DFT results

Nb2LuYO8 [C2] was studied in MACE-MPA-0 (machine-learned potential), where its v_t (polycrystal) equals 3.093 km/s and its θ_D from elastic constants equals 443.9 K. Rh3Ca2As [R-3m] was studied in PET-OMAD-S (machine-learned potential) (remark: without LO-TO splitting), where its ω_max(Γ) equals 278 cm^-1. RbKAu4P2 [I-4] was studied in DFT (r2SCAN) (remark: without LO-TO splitting), where its ω_max(Γ) equals 461 cm^-1. BiSrK [F-43m] was studied in vdW-DF2, where its atomic volume equals 47.3 A^3/atom. Within DFT (PBEsol), Cd4MgSe3Te2 [R3m] is found to have a θ_D from elastic constants of 177.4 K. Within SevenNet-l3i5 (machine-learned potential), Mn3HgTe4 [Pm] (remark: not the ground state) is found to have a modulus of rigidity (Hill average) of 10.85 GPa, a modulus of elasticity (Hill average) of 29.38 GPa, a Hill-averaged Poisson ratio of 0.354, an aggregate compressional wave velocity V_P of 2.983 km/s, a v_t (polycrystal) of 1.419 km/s and a θ_D from elastic constants of 147.1 K. GaO (gallium monoxide) [Imm2] was studied in DFT (r2SCAN), where its atomic volume equals 15.3 A^3/atom. Within hybrid DFT (HSE06), Ga2CuLiSe4 [I-42m] is found to have an atomic volume of 22.5 A^3/atom. Within DFT (PBEsol), KSbO2 [C2/c] is found to have a formation energy of -1.55 eV per atom. Within PET-OMat-S (machine-learned potential), BiInNi [P6_3mc] is found to have an atomic volume of 22.9 A^3/atom. Zn2YGe [P4/mmm] was studied in hybrid DFT (HSE06) (remark: without LO-TO splitting), where its ω_max(Γ) equals 220 cm^-1. HfTeS4 [C2/m] was studied in HISS+SOC, where its computed lowest direct bandgap equals 1.597 eV. PbBa4O5 [I4] (+2% equibiaxial strain in (001)) was studied in HISS+SOC, where its computed lowest direct bandgap equals 4.073 eV. VTa2B2 [P4/mbm] was studied in r2SCAN-L, where its formation energy equals -0.75 eV per atom. CsSrBiBr6 [P312] (-1.6% biaxial strain in the (11-20) plane) was studied in DFT (PBEsol), where its atomic volume equals 43.0 A^3/atom. NbMo2Si2 [P4/mbm] was studied in SevenNet-l3i5 (machine-learned potential), where its formation energy equals -0.40 eV per atom. V3C2 [R-3c] was studied in r2SCAN+SOC, where its atomic volume equals 10.2 A^3/atom. 8H-silicon carbide [P6_3mc] (under 2 GPa) was studied in HISS, where its computed lowest direct bandgap equals 4.461 eV. As measured, SiC (3C, F-43m) at ambient pressure has a smallest direct gap of 6.0 eV (298 K). Within PET-MAD-S 1.6 (machine-learned potential), K2NiF4-type rubidium tetrafluorozincate (remark: without LO-TO splitting) is found to have an ω_max(Γ) of 371 cm^-1. Within OFR2, NiAu [P4/nmm] (remark: doubtful: it includes the strain energy of another functional's geometry) is found to have a formation energy of 0.08 eV per atom. ZnMoO4 (zinc molybdate) [I4_1/a] was studied in DFT (r2SCAN), where its directionally averaged hole effective mass (harmonic mean) equals 3.014 mₑ. Within WC, ZnCd3O4 [P-43m] is found to have a frequency of the lowest Γ-point optical mode (negative values denote imaginary frequencies) of 72.60 cm^-1. Within DFT (PBEsol), cubic distrontium silicide is found to have a formation energy of -0.35 eV per atom. When Sr2Si (Pnma) is measured, the formation enthalpy is -119.1 kJ/mol (powder, 298 K, Knudsen effusion mass spectrometry and weight loss). Within DFT (r2SCAN), AgSbSn [Amm2] is found to have a formation energy of 0.16 eV per atom. Within DFT (PBEsol), Ru5Ge [P2/m] (uniaxial [010] strain of +2%, laterally clamped) (remark: doubtful: it relaxed to a cell whose proportions differ from the given one's by over 8%) is found to have a frequency of the lowest Γ-point optical mode (negative values denote imaginary frequencies) of 49.15 cm^-1. Within MS2, Cu6InSn [Fm-3m] is found to have a formation energy of 0.00 eV per atom. Bi3InAg4Sb4 [Pm] was studied in DFT (PBEsol), where its frequency of the lowest Γ-point optical mode (negative values denote imaginary frequencies) equals 11.02 cm^-1. Zn4Mn [Im-3m] was studied in hybrid DFT (HSE06) (remark: not the ground state), where its electronic DOS in a window of about ±0.4 eV centered on the Fermi energy equals 0.443 states/eV per atom, its highest Γ-point phonon frequency of the simulation cell equals 275.5 cm^-1 and its largest atomic spin magnetic moment equals 4.052 Bohr magnetons. Within HISS, Pd2Te [P6_3/mmc] is found to have a computed band gap of 0.00 eV. Hf3ZrC4 [Pmmm] (lattice fixed to that of ZrNb3C4) was studied in optB88-vdW, where its electronic DOS in a window of about ±0.2 eV centered on the Fermi energy equals 0.132 states/eV per atom. VW4N5 [P-6m2] was studied in DFT (r2SCAN), where its computed band gap equals 0.00 eV. HfTi2Sr3O9 [P-3m1] was studied in DFT (PBEsol), where its m_e* equals 0.59 mₑ.